DFT results

Within r²SCAN, harmonic, cubic BN in No. 216 is found to have a lowest Γ-point optical phonon frequency (r2SCAN, negative if imaginary) of 1044 cm⁻¹, a max. phonon frequency at q = 0 (r2SCAN, without NAC) of 1044 cm⁻¹, a lowest r2SCAN vibrational frequency among modes that double the unit cell (negative for an imaginary mode) of 498 cm⁻¹, a r2SCAN most negative phonon frequency (0 if no imaginary modes) of 0 cm⁻¹, a highest r2SCAN phonon frequency of 1302 cm⁻¹ and a first moment of the normalized r2SCAN phonon density of states of 857 cm⁻¹. Experiment gives it a highest zone-centre phonon of 1056 cm⁻¹ (zinc blende (cubic), Raman scattering).